DFT results

LAK on r²SCAN geometries gives an O atom (bonded to 3 In; 3.30 Å from the defect) at an O vacancy holding one H (charge -1; as H on metal; the missing O was bonded to 3 In; nearest metals In at 1.4 Å, In at 1.9 Å, In at 2.3 Å, In at 3.1 Å and In at 3.8 Å) in In2O3 in the amorphous phase (remark: such values missed their lab check; a learned potential made the glass; metals trap two of the electrons, and in HSE06 such forms are almost never as stable as charge +1) a NQCC C_Q for ¹⁷O of 4.49 MHz.

HSE06-D3//r²SCAN+rVV10 predicts that H2Se on hydroxylated monoclinic HfO2(-111) with 2.3 terminal and 2.3 bridging OH per nm² (not dissociated, surface concentration 0.76E14 cm-2) (remark: not checked against measurements; at best metastable, as a reacted form is lower in r2SCAN+rVV10) has an E_ad (negative values indicate attraction to the surface) of -0.82 eV.

r²SCAN+rVV10 gives non-polar orthorhombic (Pbcn) Hf0.5Zr0.5O2 with Sc on 6.25% of the cation sites and compensating vacancies on 1.56% of the O sites (clamped to the polar phase's (001) plane at -2% biaxial strain, in its own lowest orientation, one quasi-random Hf15Zr15Sc2O63 cell) an average volume per cation of 36.05 Å3 and a σ_in-plane, mean (+ tensile, − compressive) of -3.4 GPa.

r2SCAN gives a freestanding 0.72-nm-thick (100)-oriented thin film of copper (Cu) (Fm-3m, cubic) (4-layer slab) a separation of atomic planes 1 and 2 from the top after relaxation of 1.744 angstrom, a separation of atomic planes 2 and 3 from the top after relaxation of 1.818 angstrom and a separation of atomic planes 3 and 4 from the top after relaxation of 1.744 angstrom.

LAK predicts that YNiSi (Pnma, orthorhombic) (geometry optimized at the r²SCAN level, axis convention b < a < c) has a ρλ along the a axis at constant λ of 23.4 ×10⁻¹⁶ Ω m², a product of bulk resistivity and electron mean free path for current along b, with constant mean free path of 9.93 ×10⁻¹⁶ Ω m², a c-axis ρ₀λ figure of merit in the constant-mean-free-path approximation of 21.8 ×10⁻¹⁶ Ω m² and a ρ·λ (constant-MFP model, with ρ taken as 3/Tr σ) of 15.9 ×10⁻¹⁶ Ω m².

r²SCAN-D4//ωB97X-D3(BJ) predicts that the gas-phase dissociative ionization e⁻ + GaCpMe → GaMe⁺ + Cp + 2 e⁻ (remark: not checked against measurements) has a 0 K thermochemical threshold energy of 9.08 eV.

r²SCAN+rVV10//rev-vdW-DF2 predicts that dicobalt boride (Co2B) (I4/mcm, tetragonal) (remark: only collinear orders in a small cell were searched) has a net magnetisation per formula unit of 2.69 Bohr magnetons and a maximum magnetic moment on an individual atom of 1.37 Bohr magnetons. When it is measured, the ordered moment is 0.81 μB (single crystal, for Co, magnetometry).

scalar-relativistic PBE0 gives an isolated pair of neutral Zr and Cs atoms (lowest electronic state found, relative to the separate atoms) (remark: not checked against measurements) a pair interaction energy at an interatomic distance of 1.4 Å of 63.22 eV, a pair interaction energy at an interatomic distance of 1.5 Å of 43.75 eV, a pair interaction energy at an interatomic distance of 1.6 Å of 30.31 eV, a pair interaction energy at an interatomic distance of 1.8 Å of 14.11 eV, a pair interaction energy at an interatomic distance of 2 Å of 6.244 eV and a pair interaction energy at an interatomic distance of 2.2 Å of 2.512 eV.

PBEsol predicts that the band of the O-H stretch of OH bonded to Si (the higher in wavenumber of 2 such; one mode per cell) on amorphous Si2N2O slab bearing 1.7 NH2, 3.4 OH and 3.4 NH per square nanometer of surface (1.2 nm² per periodic cell) (remark: one small patch, and a learned potential made the glass) has a bond length averaged over the stretching bonds of 0.973 angstrom.

r²SCAN-D4//ωB97X-D3(BJ) predicts that C atom loss from gaseous C2H to form CH (parent molecule: ethynyl radical) (remark: not checked against measurements) has a BDE at 0 K of 7.78 eV.

PBE0-D3(BJ)/SMD//B3LYP-D4 predicts that aqueous acid attack by H3O⁺ on cluster-modeled HfO2 (Hf(OH)3-OHf(OH)3) with hydrolytic Hf-O bond rupture (no further explicit waters, etchant at 1 mol/L, hydrolysis) (remark: this method missed its lab check; the metal has fewer neighbors than in many solids, so may react far more easily than its film; the metal may hold too few waters; with so few waters the separated reactants lie too high, so the etchant seems too reactive; ωB97M-V's barriers on metals are below measured ones; forms with a further bridge, which can be much lower, were left out) has a largest free energy barrier at 25 °C measured from the reactants or any preceding minimum of 59.7 kJ mol⁻¹ and a log10 of the per-bond transition state theory rate in s⁻¹ at 25 °C in 1 M etchant of 2.3.

transition-state theory on rev-vdW-DF2//r²SCAN+rVV10 predicts that the reaction RuO4 → RuO3* + O* on disordered RuO2/Ru(0001) with 3.8 OH nm⁻², a stand-in for ruthenium's native oxide (1.57 nm² supercell, gas pressure 10 Pa) (remark: this method missed its lab check on sticking probabilities; a structure isn't fully relaxed; includes a rearrangement of the surface; its electronic state is in doubt; one patch of a glass that a learned potential made; with estimated vibrations) has a log10[k(250 °C)/s⁻¹] for the adsorbed precursor state reacting of 6.4.

r²SCAN+rVV10//rev-vdW-DF2 gives an adsorbed layer of NO on Si-terminated Mo5Si3(110) (slab cell with a surface area of 1.01 nm²) (remark: not checked against measurements; at best metastable in rev-vdW-DF2; lies above a mixture of thinner and denser layers in rev-vdW-DF2) a coverage-averaged adsorption energy at 8.0/nm², per adsorbate, negative when stable of -1.94 eV.

r²SCAN+rVV10 gives a surface O atom (bonded to 3 Zr; 0.4 Å below the surface's top heavy atom; one of 6 alike) of ZrO2(-111) (monoclinic, clean surface) a distance from O to its nearest bonded Zr neighbour of 2.08 angstrom and a length of the longest oxygen–zirconium bond of 2.27 angstrom.

optB88-vdW//r²SCAN+rVV10 gives the reaction Cl* + PH3 → PH2* + HCl on Si(100)-(2×1), with one Cl on each dimer atom (1.18 nm² cell) (remark: r2SCAN+rVV10 missed its lab check on barriers) a reaction barrier from the adsorbed state of 1.00 eV and a ΔE‡ relative to the separated reactants of 0.81 eV.

transition-state theory on r²SCAN+rVV10 gives tricarbonyl(trimethylenemethane)ruthenium adsorbed on a full inhibitor layer of HCOOH (bound by HCOOH + OH* → CHO2* + H2O; 1.4 per nm²) on SiOCH, modeled as methylated amorphous SiO2 with 2.8 Si-CH3 and 1.4 OH per nm² (in-plane cell area 1.45 nm²) (remark: not checked against measurements; one patch of a glass that a learned potential made; the slab may have a lower form; with estimated vibrations) a log10 of the rate coefficient for molecular desorption in s⁻¹ at 150 °C of 12.7.

r2SCAN predicts that a Zn atom (bonded to 4 O; 3.92 Å from the defect) at an O vacancy holding one H (charge +1; as H on metal; the missing O was bonded to 2 In, 1 Ga and 1 Zn; nearest metals In at 2.1 Å, In at 2.3 Å, Ga at 2.3 Å, Zn at 3.0 Å and Zn at 3.4 Å) in amorphous InGaZnO_x (In/Ga/Zn molar ratio 2/1/3) (remark: such values missed their lab check; a learned potential made the glass; the sign means little, as η is near 1) has a C_Q (e²qQ/h) of ⁶⁷Zn of -17.9 MHz and an asymmetry η_Q of the quadrupole coupling tensor of 0.96.

HSE06-D3//r²SCAN+rVV10 predicts that RuCp2 adsorbed on amorphous Si3N4 with 4.3 NH2 and 4.3 NH per nm² (not dissociated, surface concentration 0.86E14 cm-2) (remark: not checked against measurements; one small patch, and a learned potential made the glass; the surface is metastable, as it has a lower form) has an E_ad (negative values indicate attraction to the surface) of -0.87 eV.

rev-vdW-DF2 gives cyclo[CH2CH2CH2CHCH]* on Ru/Si-terminated CsCl-type RuSi(110) (remark: this method missed its lab check) an adsorption energy, with more negative values meaning stronger binding of -1.06 eV and a formation energy with CH4(g) and H2(g) as reference states of 3.75 eV.

rev-vdW-DF2 predicts that C in place of one Al atom 2.1 Å below the Al/Ni-terminated NiAl(110) surface (C relaxes off the site) (remark: metastable, as a structure with a displaced host atom lies lower) has a C height above the topmost atoms of the clean surface of -1.28 angstrom, an off-site relaxation distance of carbon of 1.23 angstrom, a closest carbon–nickel contact distance of 1.83 angstrom, a closest carbon–aluminum contact distance of 2.14 angstrom, a q_Bader(C) of -1.00 e and a Δr_max (host atoms) of 0.42 angstrom.

harmonic transition-state theory on r²SCAN+rVV10//rev-vdW-DF2 predicts that AlCl3* → AlCl2* + Cl* on Al-terminated θ-CuAl2(001) with 21.9 Cu/nm² preadsorbed (slab cell with a surface area of 1.46 nm²) (remark: the same calculation in rev-vdW-DF2 missed its lab check on clean surfaces' barriers; the layer has a lower arrangement that the search missed; the barrier may be too high, as the path starts above the reactants' lowest state; the saddle has no imaginary mode on a rigid slab; the surface itself rearranges; counts from the reactant's rearranged layer; the top may be too high, as its layer is in a higher form than the reactant's; the layer is metastable; the saddle is mainly another motion than the bond's breaking; may be too fast, as any rise to the separated fragments isn't counted) has a log10 of the probability of reaction per surface impingement from the gas at 300 °C of 0.0.

ωB97M-V//PBE0-D3(BJ) gives gaseous [CuMe]2 a spin multiplicity of the lowest-energy spin state of 1.

r²SCAN+rVV10//rev-vdW-DF2 predicts that cyclo[CH2CH2CH2CHCH] adsorbed on Al-terminated γ-TiAl(110) (remark: the same calculation in rev-vdW-DF2 missed its lab check on binding energies; the slab's lower magnetic state isn't used) has a ΔG_ads (harmonic approximation, 200 °C, 10 Pa) of 0.62 eV, a ΔG_ads (harmonic approximation, 300 °C, 10 Pa) of 0.86 eV and a ΔG_ads (harmonic approximation, 400 °C, 10 Pa) of 1.09 eV.

HSE06 predicts that Ag at an interstitial site in 4H-silicon carbide (at the global minimum of its migration energy profile) (remark: a rival form or path lies close; not checked against measurements) has a relaxation volume in charge state +1 with the Fermi level at the valence band maximum of 18.4 Å3 and a trace of the relaxation volume tensor for q = +1, E_F at the CBM of 18.8 Å3.

ωB97M-V//ωB97X-D3(BJ) predicts that the gas-phase dissociative electron attachment e⁻ + W(CO)4(CNMe) → W(CO)3(CNMe)⁻ + CO (CNMe: methyl isocyanide) (remark: not checked against measurements) has a 0 K thermochemical threshold energy of 0.38 eV.

transition-state theory with Eckart tunneling on CCSD(T)//ωB97X-D3(BJ) predicts that the formation of NbF4 and SiH3F from NbF5 and SiH3 via gas-phase abstraction (remark: not checked against measurements; overstated, as the saddle lies below the reactants; its basis overbinds saddles with such heavy atoms, so the barrier is probably too low) has a common logarithm of the high-pressure limiting rate coefficient in cm³ molecule⁻¹ s⁻¹ at 100 °C of -14.6, a common logarithm of the high-pressure limiting rate coefficient in cm³ molecule⁻¹ s⁻¹ at 200 °C of -14.3, a common logarithm of the high-pressure limiting rate coefficient in cm³ molecule⁻¹ s⁻¹ at 300 °C of -14.1 and a common logarithm of the high-pressure limiting rate coefficient in cm³ molecule⁻¹ s⁻¹ at 400 °C of -13.9.

PBE0-D3(BJ) gives the gas-phase reaction Si(NMe2)3(OiPr) → SiH(NMe2)3 + Me2CO (remark: not checked against measurements) a one-step enthalpic barrier at 298 K of 275.8 kJ mol⁻¹ and a single-step entropy of the transition state relative to the reactants at 298 K and 1 bar of -11 J/(mol K).

r²SCAN+rVV10 predicts that the reaction Al* + 3 F* + 2 pyridine(g) → Al vacancy + AlF3(py)2(g) (py = pyridine) at a top Al atom (originally bonded to 3 O and 3 F) on fluorinated α-Al2O3(0001) with 15.3 F/nm² (1.37 nm² slab cell) (remark: not checked against measurements) has an overall ΔE per removed atom of 1.95 eV.

r2SCAN predicts that interstitial P in B4C (Cm) (remark: this charge state isn't settled) has a shortest P–C bond length, q = +3 of 1.64 angstrom, a shortest P–C bond length, q = +2 of 1.82 angstrom, a shortest P–B bond length, q = 0 of 1.83 angstrom, a shortest P–B bond length, q = -1 of 1.82 angstrom and a shortest P–B bond length, q = -3 of 1.80 angstrom.

rev-vdW-DF2 predicts that *CH3NH2 → *CH2NH2 + *H over Co(0001) (remark: not checked against measurements) has a reaction energy for separately adsorbed reactants and products of 0.05 eV.

harmonic transition-state theory on rev-vdW-DF2 predicts that the elementary step cyclo[C(C)CHCHCHCH]* + O* -> cyclo[C(C)CCHCHCH]* + OH* on the Rh(111) surface (remark: this method missed its lab check on barriers) has a lg(k_f/s⁻¹) at 200 °C, site-normalised, unit coverages of -3.6, a lg(k_f/s⁻¹) at 300 °C, site-normalised, unit coverages of -0.7, a lg(k_f/s⁻¹) at 400 °C, site-normalised, unit coverages of 1.5 and a log10 of the site-normalized backward rate constant in s⁻¹ at unit coverages, 300 °C of 6.0.

HSE06 on r²SCAN geometries predicts that an In atom (bonded to 5 O at 2.10 to 2.28 Å) in amorphous In-Ga-Zn oxide (In:Ga:Zn = 3:1:2) (defect-free, quenched sample 5) (remark: such values missed their lab check, which had only other elements; a learned potential made the glass) has a C_Q(¹¹⁵In) of -138 MHz.